## PbNi₂F₆ (P3̄1m)
HSE06 results
highest zone-centre vibrational wavenumber from HSE06, excluding the LO shift: 454 1/cm
IR intensity of the strongest mode (HSE06): 980 km/mol per formula unit
HSE06 total integrated infrared absorption intensity per unit volume: 17.62 km/mol per Å³
HSE06 IR intensity ratio I_max/ΣI: 43 %
frequency ω of the mode with the highest IR intensity at the HSE06 level: 345 1/cm

## CuMg₃O₄ (I4/mmm)
HSE06 results
highest zone-centre vibrational wavenumber from HSE06, excluding the LO shift: 543 1/cm
IR intensity of the strongest mode (HSE06): 2062 km/mol per formula unit
HSE06 total integrated infrared absorption intensity per unit volume: 65.70 km/mol per Å³
HSE06 IR intensity ratio I_max/ΣI: 42 %
frequency ω of the mode with the highest IR intensity at the HSE06 level: 421 1/cm

## Zn₂MnO₃ (Cmc2₁)
HSE06+D3 results
highest zone-centre vibrational wavenumber from HSE06, excluding the LO shift: 553 1/cm
HSE06 IR intensity ratio I_max/ΣI: 34 %
IR intensity of the strongest mode (HSE06): 1027 km/mol per formula unit
HSE06 total integrated infrared absorption intensity per unit volume: 41.42 km/mol per Å³

## IrB (F4̄3m)
HSE06 results
highest zone-centre vibrational wavenumber from HSE06, excluding the LO shift: 626 1/cm
position of the strongest Raman peak (HSE06): 626 1/cm

## AsCl₂F (Pnma)
HSE06+D3 results
highest zone-centre vibrational wavenumber from HSE06, excluding the LO shift: 662 1/cm
HSE06 IR intensity ratio I_max/ΣI: 38 %
IR intensity of the strongest mode (HSE06): 250 km/mol per formula unit
HSE06 total integrated infrared absorption intensity per unit volume: 6.71 km/mol per Å³
frequency ω of the mode with the highest IR intensity at the HSE06 level: 353 1/cm

## Sr(NO₃)₂ (Pa3̄)
HSE06 results
highest zone-centre vibrational wavenumber from HSE06, excluding the LO shift: 1528 1/cm
HSE06 differential Raman cross section per unit volume of the most intense peak above 50 cm⁻¹: 80.0 10⁻⁹ per cm and steradian
HSE06-calculated total Raman efficiency S_tot for shifts above 50 cm⁻¹ without LO lines: 257.5 10⁻⁹ per cm and steradian
fraction of the total integrated Raman intensity in the strongest peak (HSE06): 31 %

## AgHgCdInS₄ (I4̄)
HSE06 results
highest zone-centre vibrational wavenumber from HSE06, excluding the LO shift: 317 1/cm
IR intensity of the strongest mode (HSE06): 988 km/mol per formula unit
HSE06 total integrated infrared absorption intensity per unit volume: 11.93 km/mol per Å³
HSE06 IR intensity ratio I_max/ΣI: 41 %
frequency ω of the mode with the highest IR intensity at the HSE06 level: 218 1/cm

## Sr₂Bi₂O₅ (Pnma)
HSE06 results
highest zone-centre vibrational wavenumber from HSE06, excluding the LO shift: 680 1/cm
IR intensity of the strongest mode (HSE06): 1614 km/mol per formula unit
HSE06 total integrated infrared absorption intensity per unit volume: 32.34 km/mol per Å³
HSE06 IR intensity ratio I_max/ΣI: 29 %
frequency ω of the mode with the highest IR intensity at the HSE06 level: 533 1/cm

## CdI2-type SiS₂
HSE06+D3 results
highest zone-centre vibrational wavenumber from HSE06, excluding the LO shift: 600 1/cm
HSE06 IR intensity ratio I_max/ΣI: 94 %
IR intensity of the strongest mode (HSE06): 1791 km/mol per formula unit
HSE06 total integrated infrared absorption intensity per unit volume: 36.97 km/mol per Å³
frequency ω of the mode with the highest IR intensity at the HSE06 level: 381 1/cm
measured: SiS2 (bulk chain structure of edge-sharing tetrahedra, Ibam): highest zone-centre phonon = 630 cm⁻¹ (Raman)

## Mg₆GeSe₂S₆ (Fm3̄m)
HSE06 results
highest zone-centre vibrational wavenumber from HSE06, excluding the LO shift: 387 1/cm
IR intensity of the strongest mode (HSE06): 5219 km/mol per formula unit
HSE06 total integrated infrared absorption intensity per unit volume: 25.90 km/mol per Å³
HSE06 IR intensity ratio I_max/ΣI: 69 %
frequency ω of the mode with the highest IR intensity at the HSE06 level: 214 1/cm

## wurtzite InN (P63mc)
HSE06 results
highest zone-centre vibrational wavenumber from HSE06, excluding the LO shift: 591 1/cm
measured: InN (F-43m): highest zone-centre phonon = 457 cm⁻¹ (film, Raman scattering)

## PO2Cl (Pna21)
HSE06+D3 results
remark: relaxed again to a b axis 13% shorter than its try's
highest zone-centre vibrational wavenumber from HSE06, excluding the LO shift: 1369 1/cm
HSE06 IR intensity ratio I_max/ΣI: 32 %
IR intensity of the strongest mode (HSE06): 718 km/mol per formula unit
HSE06 total integrated infrared absorption intensity per unit volume: 31.00 km/mol per Å³
frequency ω of the mode with the highest IR intensity at the HSE06 level: 923 1/cm